We ran r2SCAN on Ge<sub>5</sub>Se<sub>7</sub> (space group No. 12) and found that its lattice constant a is 12.88 Å, its lattice constant b is 3.722 Å, its lattice constant c is 12.43 Å, its density is 5.208 g/cm³, its mean distance to the nearest neighbour is 2.556 Å and its β of the conventional cell is 101.4 °.
We ran HSE06 on Li<sub>2</sub>CdSTe (space group No. 156) ((0001) biaxial strain, ε = +1.5%) and found that its lattice constant a is 4.367 Å, its lattice constant c is 6.907 Å, its density is 4.162 g/cm³, its mean distance to the nearest neighbour is 2.638 Å, its shortest distance from Cd to its first shell of neighbours is 2.521 Å and its longest distance from Cd to its first shell of neighbours is 2.813 Å.
We ran r2SCAN on Mg2Y3Sn (space group P-3m1) (+2.4% biaxial strain in the (0001) plane) and found that its lattice constant a is 5.448 Å, its lattice constant c is 6.500 Å, its density is 4.314 g/cm³, its mean distance to the nearest neighbour is 3.187 Å, its shortest distance from Y to its first shell of neighbours is 3.156 Å and its longest distance from Y to its first shell of neighbours is 3.853 Å.
When YSc<sub>2</sub>In<sub>2</sub>N<sub>5</sub> (space group No. 160) (uniaxial strain ε = +0.5% along [0001]) is calculated with r2SCAN, the lattice constant a is 3.297 Å, the lattice constant c is 40.19 Å, the density is 6.299 g/cm³, the mean distance to the nearest neighbour is 2.312 Å, the shortest distance from In to its first shell of neighbours is 2.329 Å and the longest distance from In to its first shell of neighbours is 2.348 Å.
We ran PBEsol on ordered In<sub>0.75</sub>Ga<sub>0.25</sub>As<sub>0.25</sub>Sb<sub>0.75</sub> (space group No. 160) ((10-10) biaxial strain, ε = +0.8%) and found that its lattice constant a is 4.452 Å, its lattice constant c is 44.16 Å, its density is 5.576 g/cm³, its mean distance to the nearest neighbour is 2.697 Å, its shortest distance from As to its first shell of neighbours is 2.647 Å and its longest distance from As to its first shell of neighbours is 2.707 Å.
We ran r2SCAN+D3(BJ) on GaSeBr<sub>7</sub> (space group No. 7) (uniaxial strain ε = -1% along [100]) and found that its lattice constant a is 6.487 Å, its lattice constant b is 6.474 Å, its lattice constant c is 14.68 Å, its density is 3.885 g/cm³, its mean distance to the nearest neighbour is 2.339 Å and its shortest distance from Br to its first shell of neighbours is 2.327 Å. Experimentally, GaSeBr7 (Pc) has c = 14.316 Å (single crystal, 208 K, single-crystal X-ray diffraction, on the paper's own axes).
When Ca<sub>5</sub>Ga<sub>2</sub>P<sub>4</sub> (space group No. 64) (at p = 6 GPa) is calculated with r2SCAN, the lattice constant a is 5.468 Å, the lattice constant b is 12.18 Å, the lattice constant c is 15.79 Å, the density is 2.929 g/cm³, the mean distance to the nearest neighbour is 2.536 Å and the shortest distance from P to its first shell of neighbours is 2.387 Å.
When U<sub>3</sub>ReO<sub>12</sub> (space group No. 229) is calculated with PBEsol, the lattice constant a is 8.106 Å, the density is 6.812 g/cm³ and the mean distance to the nearest neighbour is 1.976 Å.
When Mg<sub>2</sub>LaAs<sub>2</sub> (space group No. 164) ((0001) biaxial strain, ε = +3%) is calculated with r2SCAN, the lattice constant a is 4.502 Å, the lattice constant c is 7.098 Å, the density is 4.497 g/cm³, the mean distance to the nearest neighbour is 2.784 Å, the shortest distance from La to its first shell of neighbours is 3.184 Å and the longest distance from La to its first shell of neighbours is 3.184 Å.
When SiF<sub>4</sub> (silicon(IV) fluoride) (space group No. 15) is calculated with HSE06+D3 (remark: doubtful: two programs disagree under rev-vdW-DF2), the lattice constant a is 9.002 Å, the lattice constant b is 4.433 Å and the lattice constant c is 8.509 Å.
When PbCd3Se2S2 (space group P1) (Cm order with 64% unlike pairs) is calculated with PBEsol, the lattice constant a is 4.277 Å, the lattice constant b is 7.044 Å, the lattice constant c is 7.857 Å, the density is 5.888 g/cm³ and the mean distance to the nearest neighbour is 2.573 Å.
We ran r2SCAN on Ti<sub>2</sub>MnRh<sub>2</sub>CuGa<sub>2</sub> (space group No. 115) and found that its lattice constant a is 4.212 Å, its lattice constant c is 6.065 Å, its density is 8.633 g/cm³ and its mean distance to the nearest neighbour is 2.576 Å.
When Zr5Te4 (space group I4/m) (+0.8% biaxial strain in the (001) plane) is calculated with r2SCAN, the lattice constant a is 10.95 Å, the lattice constant c is 3.857 Å, the density is 6.945 g/cm³, the mean distance to the nearest neighbour is 2.955 Å, the shortest distance from Te to its first shell of neighbours is 2.936 Å and the longest distance from Te to its first shell of neighbours is 3.107 Å. In experiments on unstrained Zr5Te4 (I4/m), a = 10.766, c = 3.842 Å (293 K, diffraction).
We ran r2SCAN on Pd<sub>2</sub>NiSi<sub>4</sub> (space group No. 12) and found that its lattice constant a is 6.429 Å, its lattice constant b is 3.712 Å, its lattice constant c is 8.937 Å, its density is 6.157 g/cm³, its mean distance to the nearest neighbour is 2.393 Å and its β of the conventional cell is 103.9 °.
When Co2Ni3Cu2Al7 (space group Amm2) (-2% biaxial strain in the (010) plane) is calculated with r2SCAN, the lattice constant a is 2.792 Å, the lattice constant b is 4.121 Å, the lattice constant c is 28.08 Å, the density is 6.269 g/cm³, the mean distance to the nearest neighbour is 2.423 Å and the shortest distance from Al to its first shell of neighbours is 2.384 Å.
When ordered Zn<sub>0.6</sub>Hg<sub>0.4</sub>S<sub>0.8</sub>Te<sub>0.2</sub> (space group No. 44) is calculated with r2SCAN, the lattice constant a is 4.029 Å, the lattice constant b is 4.068 Å, the lattice constant c is 28.86 Å, the density is 5.991 g/cm³, the mean distance to the nearest neighbour is 2.430 Å and the shortest distance from Te to its first shell of neighbours is 2.595 Å.
When C<sub>6</sub>F<sub>15</sub>P (space group No. 148) (at p = 1.5 GPa) is calculated with HSE06+D3, the lattice constant a is 13.11 Å, the lattice constant c is 10.27 Å, the density is 2.527 g/cm³, the mean distance to the nearest neighbour is 1.364 Å, the shortest distance from C to its first shell of neighbours is 1.328 Å and the longest distance from C to its first shell of neighbours is 1.354 Å. In the lab, C6F15P (R-3) at ambient pressure shows a = 13.459, c = 10.811 Å (100 K, diffraction).
When Y<sub>2</sub>ScFe<sub>9</sub> (space group No. 166) is calculated with r2SCAN, the lattice constant a is 5.122 Å, the lattice constant c is 24.26 Å, the density is 6.555 g/cm³ and the mean distance to the nearest neighbour is 2.572 Å.
When ZnSnCl<sub>6</sub> (space group No. 148) ((0001) biaxial strain, ε = +1.5%) is calculated with HSE06, the lattice constant a is 6.321 Å, the lattice constant c is 16.70 Å, the density is 3.421 g/cm³, the mean distance to the nearest neighbour is 2.461 Å, the shortest distance from Sn to its first shell of neighbours is 2.457 Å and the longest distance from Sn to its first shell of neighbours is 2.457 Å.
When SbAs<sub>3</sub>Se<sub>6</sub> (space group No. 11) (uniaxial strain ε = +1.6% along [100]) is calculated with HSE06+D3, the lattice constant a is 11.76 Å, the lattice constant b is 3.783 Å, the lattice constant c is 12.09 Å, the density is 5.344 g/cm³, the mean distance to the nearest neighbour is 2.495 Å and the shortest distance from Sb to its first shell of neighbours is 2.646 Å.
We ran r2SCAN+rVV10 on Bi<sub>3</sub>AsTe<sub>6</sub> (space group No. 160) and found that its lattice constant a is 4.313 Å, its lattice constant c is 61.88 Å, its density is 7.333 g/cm³ and its mean distance to the nearest neighbour is 3.038 Å.
We ran r2SCAN on ordered Sn<sub>0.125</sub>Si<sub>0.875</sub>C (space group No. 160) ((0001) biaxial strain, ε = -1%) and found that its lattice constant a is 3.108 Å, its lattice constant c is 62.00 Å, its density is 3.951 g/cm³, its mean distance to the nearest neighbour is 1.890 Å, its shortest distance from C to its first shell of neighbours is 1.835 Å and its longest distance from C to its first shell of neighbours is 2.033 Å.
When LaOsAl<sub>4</sub> (space group No. 51) ((010) biaxial strain, ε = +2.4%) is calculated with r2SCAN, the lattice constant a is 8.002 Å, the lattice constant b is 4.123 Å, the lattice constant c is 7.269 Å, the density is 6.052 g/cm³, the mean distance to the nearest neighbour is 2.645 Å and the shortest distance from Os to its first shell of neighbours is 2.418 Å.
We ran HSE06+D3 on C<sub>4</sub>OS<sub>5</sub> (space group No. 7) (at p = 4 GPa) and found that its lattice constant a is 3.673 Å, its lattice constant b is 10.14 Å, its lattice constant c is 8.413 Å, its density is 2.432 g/cm³, its mean distance to the nearest neighbour is 1.522 Å and its shortest distance from C to its first shell of neighbours is 1.210 Å. In the lab, C4OS5 (Pc) shows a = 3.964, b = 11.021 Å (single crystal, 294 K, single-crystal X-ray diffraction, on the paper's own axes).
When IrGe<sub>4</sub> (space group No. 152) is calculated with r2SCAN, the lattice constant a is 6.235 Å, the lattice constant c is 7.802 Å, the density is 9.156 g/cm³, the mean distance to the nearest neighbour is 2.551 Å, the shortest distance from Ir to its first shell of neighbours is 2.532 Å and the longest distance from Ir to its first shell of neighbours is 2.594 Å. Experiment gives it a = 6.215, c = 7.784 Å (hexagonal).
When CI<sub>3</sub>F (space group No. 62) (at p = 4.5 GPa) is calculated with r2SCAN+D3(BJ), the lattice constant a is 7.947 Å, the lattice constant b is 9.959 Å, the lattice constant c is 6.465 Å, the density is 5.345 g/cm³, the mean distance to the nearest neighbour is 1.830 Å and the shortest distance from C to its first shell of neighbours is 1.358 Å.
When I<sub>2</sub>Br (space group No. 5) (uniaxial strain ε = -1% along [100]) is calculated with r2SCAN+D3(BJ), the lattice constant a is 6.949 Å, the lattice constant b is 5.566 Å, the lattice constant c is 12.80 Å, the density is 4.585 g/cm³, the mean distance to the nearest neighbour is 2.758 Å and the shortest distance from I to its first shell of neighbours is 2.714 Å.
We ran HSE06+D3 on C<sub>30</sub>H<sub>18</sub> (space group No. 15) (at p = 8 GPa) and found that its lattice constant a is 20.10 Å, its lattice constant b is 4.924 Å, its lattice constant c is 15.28 Å, its density is 1.663 g/cm³, its mean distance to the nearest neighbour is 1.140 Å and its shortest distance from H to its first shell of neighbours is 1.074 Å. When C30H18 (C2/c) is measured, a = 22.866, b = 5.357, c = 16.93 Å (296 K, X-ray diffraction, on the paper's own axes).
We ran PBEsol on CaTiF<sub>6</sub> (calcium fluorotitanate) (space group No. 148) and found that its lattice constant a is 5.767 Å, its lattice constant c is 14.27 Å, its density is 2.447 g/cm³ and its mean distance to the nearest neighbour is 1.920 Å.
When Ag<sub>3</sub>CuF<sub>8</sub> (space group No. 166) is calculated with r2SCAN, the lattice constant a is 7.441 Å, the lattice constant c is 9.447 Å, the density is 5.928 g/cm³ and the mean distance to the nearest neighbour is 2.018 Å.
When Ba2LaRuO6 (space group R-3, rhombohedral) is calculated with HSE06, the lattice constant a is 6.059 Å, the lattice constant c is 14.64 Å, the density is 6.537 g/cm³, the mean distance to the nearest neighbour is 2.154 Å, the shortest distance from O to its first shell of neighbours is 1.950 Å and the longest distance from O to its first shell of neighbours is 1.950 Å.
When Ag<sub>2</sub>CdSnSTe<sub>3</sub> (space group No. 9) is calculated with r2SCAN, the lattice constant a is 12.43 Å, the lattice constant b is 9.031 Å, the lattice constant c is 8.934 Å, the density is 5.706 g/cm³, the mean distance to the nearest neighbour is 2.621 Å and the β of the conventional cell is 90.94 °.